First-principles data

| Crystal | Space group | Case | Functional | Result | observed |
|---|---|---|---|---|---|
| YMnFeSi2 | F222 | at 3 GPa | PBEsol | unit-cell parameter a 5.394 Å; lattice parameter b 9.940 Å; c 16.27 Å; crystallographic density Dx 5.843 g cm⁻³; ⟨dNN⟩ 2.412 Å; smallest first-neighbour distance of iron 2.269 Å | - |
| A-site-ordered perovskite SrCu3Sn4O12 | - | - | r2SCAN | unit-cell parameter a 7.708 Å; crystallographic density Dx 6.852 g cm⁻³; ⟨dNN⟩ 2.036 Å | - |
| spinel CdIn2O4 | #227 | at 8 GPa | HSE06 | unit-cell parameter a 9.063 Å; crystallographic density Dx 7.246 g cm⁻³; ⟨dNN⟩ 2.157 Å; smallest first-neighbour distance of oxygen 2.156 Å; longest O bond length in the first coordination shell 2.163 Å; ΔV/V -4.727 % | CdIn2O4 (spinel, Fd-3m) at ambient pressure: a = 9.167 Å, density = 6.92 g/cm³ (powder) |
| InGa5AsSb5 | P3m1 | -1.2% uniaxial strain along [0001] | r2SCAN | unit-cell parameter a 4.346 Å; c 20.96 Å; crystallographic density Dx 5.556 g cm⁻³; ⟨dNN⟩ 2.607 Å; smallest first-neighbour distance of antimony 2.636 Å; longest Sb bond length in the first coordination shell 2.818 Å | - |
| GeSeTe | #1 | - | r2SCAN+D3(BJ) | unit-cell parameter a 3.858 Å; lattice parameter b 6.472 Å; c 7.583 Å; crystallographic density Dx 5.130 g cm⁻³; ⟨dNN⟩ 2.451 Å | GeSeTe (β): density = 5.2 g/cm³ (after shock compression) |
| C48H20Cl4 | #2 | at 4 GPa | r2SCAN+D3(BJ) | unit-cell parameter a 3.551 Å; lattice parameter b 13.52 Å; crystallographic density Dx 1.962 g cm⁻³; ⟨dNN⟩ 1.237 Å; smallest first-neighbour distance of hydrogen 1.068 Å; longest H bond length in the first coordination shell 1.081 Å | C48H20Cl4 (P-1): a = 4.074, b = 14.151, c = 14.771 Å (single crystal, 200 K, single-crystal X-ray diffraction, on the paper's own axes) |
| C10H2CuF12O4 | #2 | at 2 GPa | r2SCAN+D3(BJ) | unit-cell parameter a 4.844 Å; crystallographic density Dx 2.668 g cm⁻³; ⟨dNN⟩ 1.298 Å; smallest first-neighbour distance of carbon 1.073 Å; longest C bond length in the first coordination shell 1.533 Å | C10H2CuF12O4 (P-1): a = 5.428, b = 5.849 Å (100 K, crystal structure analysis, on the paper's own axes) |
| n-butane (C4H10) | - | at 2 GPa | HSE06+D3 | unit-cell parameter a 5.388 Å; lattice parameter b 4.892 Å; c 7.271 Å; crystallographic density Dx 1.040 g cm⁻³; ⟨dNN⟩ 1.091 Å; smallest first-neighbour distance of hydrogen 1.089 Å | C4H10 (P21/c): a = 5.708, b = 5.174, c = 7.87 Å (65 K, neutron powder diffraction, on the paper's own axes) |
| ordered Hf0.25Ti0.25Zr0.5Se0.5Te1.5 | #1 | - | r2SCAN+D3(BJ) | unit-cell parameter a 7.653 Å; lattice parameter b 7.676 Å; c 7.755 Å; crystallographic density Dx 6.423 g cm⁻³; ⟨dNN⟩ 2.723 Å | - |
| monoclinic AlNbO4 | C2/m | +0.8% uniaxial strain along [010] | r2SCAN | unit-cell parameter a 12.10 Å; lattice parameter b 3.794 Å; c 6.471 Å; crystallographic density Dx 4.317 g cm⁻³; ⟨dNN⟩ 1.859 Å; smallest first-neighbour distance of aluminum 1.837 Å | AlNbO4 (C2/m): a = 12.156, b = 3.735, c = 6.489 Å (X-ray powder diffraction, on the paper's own axes) |
| barium carbide (Ba3C) | #67 | - | r2SCAN | unit-cell parameter a 7.139 Å; lattice parameter b 22.90 Å; c 4.092 Å; crystallographic density Dx 4.209 g cm⁻³; ⟨dNN⟩ 3.023 Å | - |
| titanium iron germanide (TiFeGe) | #194 | - | PBEsol | unit-cell parameter a 4.136 Å; c 5.252 Å; crystallographic density Dx 7.526 g cm⁻³; ⟨dNN⟩ 2.467 Å | - |